Calculated properties

Formula & Symmetry & System & Method & Remark & Result & experimental value \\
\hline
cubic ScCoCuSn & F$\bar{4}$3m, no. 216 & gold on the copper site (AuCu), 1 out of 8 & LDA & doubtful: it includes the strain energy of another functional's geometry & substitution energy -0.04 eV & - \\
monoclinic Ca$_{5}$Pd$_{2}$ & C2/c, no. 15 & - & r2SCAN+D3(BJ)-ATM & - & theoretical band gap 0.00 eV & - \\
(110)-oriented cubic V$_{2}$MoMn surface & Fm$\bar{3}$m, no. 225 & 10.4 Å thick film & HSE06 & - & density of states within about 0.2 eV of the Fermi level 0.645 states/eV per atom & - \\
t-LaVO$_{4}$ & - & niobium on the lanthanum site ($\mathrm{Nb_{La}}$), 1 out of 6 & SG4 & - & theoretical widest gap near the Fermi level 2.639 eV; theoretical gap between filled and empty levels 0.175 eV & LaVO4 (P21/c): optical gap 3.4 eV (roughly, from a Tauc plot that assumes an indirect gap, at room temperature, by diffuse reflectance, on a polycrystal) \\
CsRbCaCl4 & I4mm & (100) surface, 5.3 Å film & PET-MAD-S 1.6 (machine-learned potential) & - & surface energy 0.18 J/m2 & - \\
m-LaNbO$_{4}$ & - & gold on the niobium site (AuNb), 1 out of 4 & PBEsol & doubtful & mean distance from the doped site to its 4 nearest neighbours 1.995 Å & - \\
tetragonal Cu$_{3}$AsSe$_{4}$ & I$\bar{4}$2m, no. 121 & vanadium on the copper site (site 2 of 2), 6.67% V substitution & HISS & doubtful: the run may have ended in a false, metastable or unconverged electronic or spin state & density of states within about 0.4 eV of the Fermi level 0.185 states/eV per atom & - \\
triclinic K$_{2}$HZnSbS$_{4}$ & P$\bar{1}$, no. 2 & barium on the potassium site (BaK) (9-fold site), 1 out of 8 & r2SCAN+D4 & doubtful: a missing or small moment may come from starting with too little spin, or none & substitution energy -0.78 eV & - \\
Heusler MnCo$_{2}$Si & Fm$\bar{3}$m, no. 225 & calcium on the manganese site (CaMn), 1 out of 8 & PET-OMat-S (machine-learned potential) & - & substitution energy 2.06 eV & - \\
VSn2 & P6222 & - & PBEsol & - & volume 19.1 Å³/atom & VSn2 (Fddd): volume 20.24 Å³/atom (diffraction) \\
monoclinic WMoS$_{3}$Te & Pm, no. 6 & 2D sheet, 2 ML & TASK & - & hole mass (harmonic mean over directions) 2.104 m_e & - \\
rhombohedral Hf$_{3}$Ti$_{4}$C$_{7}$ & R$\bar{3}$m, no. 166 & tantalum on the hafnium site (TaHf) (site 2 of 2), 11.1% Ta substitution & r2SCAN & - & lattice constant a 3.162 Å; lattice constant c 53.83 Å; mean distance from the doped site to its 6 nearest neighbours 2.230 Å; change in volume per atom -0.656 % & - \\